We ran MS2 on Ca5Bi2O2 [P4/mmm] (+3.6% biaxial strain in the (001) plane) and found that its threshold energy for strong absorption (10 per micrometer) is 1.563 eV, its R(589 nm) is 32.42 %, its n(589 nm) is 3.217, its imaginary part of the refractive index at 589 nm is 1.121, its n(193 nm) is 0.964 and its imaginary part of the refractive index at 193 nm is 1.652.
We ran r2SCAN+rVV10 on CaLa3Pd2Si2 [P1] (remark: doubtful: it includes the strain energy of another functional's geometry) and found that its heat of formation is -0.75 eV/atom.
We ran MS1 on 10H-ZnS and found that its theoretical band gap is 2.73 eV. When ZnS (phase not stated) is measured, the band gap is 3.8 eV (n-type).
We ran MS-B86bl on CaFeSb2 [P4/nmm] (at a pressure of 3 GPa) and found that its mean density of states in a window of roughly ±0.2 eV centred on E_F is 0.576 states/eV per atom and its largest local spin magnetic moment μ_spin is 2.357 μ_B.
When LaHfP2 [R-3m] is calculated with PBEsol, the c13 is 86.48 GPa, the c33 is 182.8 GPa, the c44 is 96.16 GPa, the Poisson's ratio (Voigt–Reuss–Hill average) is 0.256, the longitudinal wave velocity of the polycrystalline aggregate is 5.196 km/s and the polycrystalline shear wave velocity is 2.974 km/s.
When LuOH [R-3m] is calculated with GAM, the bulk modulus B is 113 GPa.
When SrAuSeF [P4/nmm] is calculated with r²SCAN, the electron band mass is 0.26 m₀.
When Co2PtCu4Al3 [P3m1] is calculated with r²SCAN, the mean density of states in a window of roughly ±0.2 eV centred on E_F is 0.455 states/eV per atom, the DOS spin polarization near E_F is -21.81 % and the largest local spin magnetic moment μ_spin is 1.803 μ_B.
We ran r²SCAN on Ni3AgCu2Al2 [Pmmm] and found that its ρ_calc is 7.946 g/cc, its mean nearest-neighbour distance is 2.504 Å, its cell length a is 3.676 Å, its unit-cell parameter b is 3.754 Å, its unit cell dimension c is 7.042 Å and its average distance from the Ni site to its 12 nearest neighbors is 2.565 Å.
When Cu2Cr3TaS8 [R-3m] (spins 120° order) is calculated with r²SCAN (remark: doubtful: the gap is so narrow that the bands may be crossed or inverted), the theoretical E_g (direct) is 0.022 eV.
We ran GFN1-xTB (tight binding) on MoRu8 [I4/mmm] and found that its volume per atom is 14.7 Å^3/atom.
When CO2 [Pa-3] (+3% uniaxial strain along [110]) is calculated with PET-OMat-S+D3(BJ) (machine-learned potential), the volume per atom is 15.5 Å^3/atom. Measurements on unstrained CO2 (Pa-3) find a volume of 14.82 Å³/atom (150 K, diffraction).